First-principles data

Tl2PdClBr3 (space group #38); r²SCAN+SOC; calculated E_gap 1.1 eV
Bi3Te2S (space group P-3m1); r²SCAN+D3(BJ); unit-cell parameter a 4.323 Å; cell parameter along the c axis 23.79 Å; vs measured: a = 4.316, c = 23.43 Å (X-ray diffraction)
NaFeGe2O6 pyroxene, (001) face, 10.5 Å film; HSE06 (remark: not the ground state); electron affinity (EA) 5.6 eV
LiPVO4F (space group P-1); r²SCAN-L; maximum atom-resolved spin moment 1.853 Bohr magnetons